| formula | symmetry | case | functional | result | observed |
|---|---|---|---|---|---|
| Li2HOI | Pnma | - | PBEsol+D3(BJ) | me* 0.40 mₑ | - |
| BaCO₃ | R3m | - | PBEsol | volume per atom 15 Å3/atom | BaCO3 (Pnma): volume 15.22 Å³/atom (diffraction) |
| Ge5SiN8 | Pm | +1% uniaxial strain along [001] | PBE | theoretical Eg (direct) 2.206 eV | - |
| SrAg₄Se₂I₂ | P4/mmm | - | PBEsol | mass per unit volume 5.890 g/cm3; mean nearest-neighbor separation 2.741 Å; length of lattice vector a 4.625 Å; length of lattice vector c 12.27 Å; average nearest-neighbor distance at the 2-coordinate Ag site 2.553 Å | - |